Calculated properties

YbPd3B2 [P6/mmm] by PBEsol+SOC -> D(E) averaged from about 0.2 eV below to about 0.2 eV above EF 0.373 states/eV per atom
K2CdSiTe4 [I-42m], +2% biaxial strain in the (110) plane by PET-MAD-S 1.6 (machine-learned potential) -> V/N 34.2 A^3/atom
Na2BrI [P4/mmm] by PBEsol -> calculated energy band gap 3.75 eV
C18H10Cl2O2S2 [P-1], -2.4% uniaxial strain along [100] by r²SCAN+D3(BJ) -> unit-cell parameter a 3.734 Å, cell parameter along the b axis 8.789 Å, unit cell dimension c 11.29 Å, density 1.772 g cm⁻³, average distance from each atom to its closest neighbor 1.266 Å, shortest H–neighbor distance in the first coordination shell 1.080 Å; vs lab value: C18H10Cl2O2S2 (P-1): a = 3.861, b = 8.825, c = 11.232 Å (single crystal, 130 K, single-crystal X-ray diffraction, on the paper's own axes)